1. Sb2Te3, sheet: PBEsol (remark: without LO-TO splitting) highest-frequency Γ mode without LO–TO splitting 176 cm^-1
2. cesium hexafluorotitanate(IV) (Cs2TiF6) (P-3m1, trigonal), +0.75% biaxial strain in the (0001) plane: PBE0 calculated smallest valence-to-conduction band gap at the same k-point 7.954 eV
3. Ti2SnBaO6 (Pmm2, orthorhombic): PBEsol+U directional harmonic mean hole mass ⟨1/mh*⟩⁻¹ 0.647 m0
4. Al6P3As2Sb (Cm, monoclinic): MACE-MPA-0+D3(BJ) (machine-learned potential) (remark: without LO-TO splitting) highest-frequency Γ mode without LO–TO splitting 434 cm^-1
5. InZnVO4 (P2221): PBE+U V/N 12.2 Å³ per atom
6. PbSi6C7 (R3m, rhombohedral): MACE-MPA-0 (machine-learned potential) ΔHf 0.05 eV per atom
7. ZnMgO2 (P-4m2, tetragonal), +1.5% biaxial strain in the (001) plane: PBE+U+D3(BJ) calculated band gap 2.17 eV [experimental value: ZnMgO2 (alloy, P63mc): band gap 4.5 eV (film)]
8. WS2, sheet, +1% biaxial strain in its plane: MACE-MPA-0 (machine-learned potential) energy relative to the unstrained structure 2.982 meV/atom, mean in-plane 2D stress (positive = tensile) 1.589 N/m
9. MnTaZr (Imma, orthorhombic): SevenNet-0 (machine-learned potential) (remark: doubtful: it relaxed to a cell whose proportions differ from the given one's by over 8%) lowest zone-center optical phonon frequency (negative if imaginary) -26.54 cm^-1
10. Sn2CoCu2Ag3 (R3m, rhombohedral): PBEsol density of states within about 0.2 eV of the Fermi energy 0.580 states/eV per atom, DOS spin polarization near EF -50.20 %, highest spin moment of any atom 1.311 μB
11. tetragonal PbTiO3 (P4mm): PBE lowest zone-center optical phonon frequency (negative if imaginary) 94.94 cm^-1, average electronic part of the relative permittivity 6.149, zero-frequency electronic refractive index (directional average) 2.480, ne − no -0.067 [experimental value: electronic permittivity 6.25, refractive index 2.668 (ceramic, at 633 nm, 300 K, ellipsometry)]
12. Co2Ni2PbGe (P3m1): LDA V/N 12.5 Å³ per atom
13. Ti3O (P312, trigonal), +1% biaxial strain in the (0001) plane: GFN1-xTB (tight binding) density of states within about 0.4 eV of the Fermi energy 2.667 states/eV per atom
14. chalcopyrite silver aluminum diselenide: PBE V/N 25.5 Å³ per atom [experimental value: volume 23.83 Å³/atom (diffraction)]
15. WGeSi (I4mm, tetragonal), -1.5% biaxial strain in the (001) plane: SCAN density of states within about 0.2 eV of the Fermi energy 0.119 states/eV per atom
16. magnesium silicon nitride (MgSiN2) (P3m1, trigonal): HSE06 calculated band gap 2.88 eV [experimental value: MgSiN2 (wurtzite-type superstructure, orthorhombic, Pna21): band gap 5.6 eV (powder, X-ray absorption and emission spectroscopy)]